Calculations on double perovskite TaAlSr2O6 (Fm-3m, cubic) with HSE yield a calculated smallest direct gap of 5.230 eV.
Calculations on wurtz-stannite GaCd2AgSe4 with SG4 yield a calculated smallest direct gap of 0.471 eV. In the lab, GaCd2AgSe4 (Pmn21) shows a band gap of 1.7 eV (293 K, optical absorption edge).
Calculations on In4SnO8 (C2/m) (-2.4% uniaxial strain along [001], other dimensions held) with r²SCAN yield a calculated smallest direct gap of 1.946 eV.
With GGA-PBEsol, we obtain for In2MgGeN4 (I-42m, tetragonal) (-0.5% biaxial strain in the (100) plane) a calculated smallest direct gap of 0.851 eV.